Simulation summary

With DFT-LDA, we obtain for Cd₂Sn₂SSe₃ in R3m, No. 160 (-1% biaxial strain parallel to (101̄0)) a theoretical band gap of 0.00 eV.
With DFT (PBE), we obtain for wurtzite CdO (+2% biaxial strain parallel to (112̄0)) an atomic volume of 17.4 Å³/atom. Measurements on unstrained CdO (Fm-3m) find a volume of 12.94 Å³/atom (diffraction).